Benchmark for Bi2Se3 (R-3m)

Formation energy
- calculated, DFT (r2SCAN): 0.095 eV/atom
- calculated, DFT (LDA): -0.364 eV/atom
- calculated, PET-OMAD-S (machine-learned potential): -0.007 eV/atom
- calculated, PET-OMat-S (machine-learned potential): 0.084 eV/atom
- calculated, HSE06+D3: -0.42 eV/atom
- calculated, DFT-PBEsol: 0.006 eV/atom
- measured: -33.5 kcal/mol, or -0.291 eV/atom (formation enthalpy, 298 K, high-temperature calorimetry)

Bulk modulus
- calculated, DFT (LDA): 44 GPa
- measured: 53 GPa (rhombohedral tetradymite, 300 K, high-pressure powder XRD)
- measured: 32.9 GPa (powder, equation-of-state fit)

Lattice constant a
- calculated, DFT (r2SCAN): 4.143 Å
- measured: 4.15 Å (X-ray diffraction)
- measured: 4.134 Å (rhombohedral layered, single crystal, hexagonal setting, X-ray diffraction)
- measured: 4.14 Å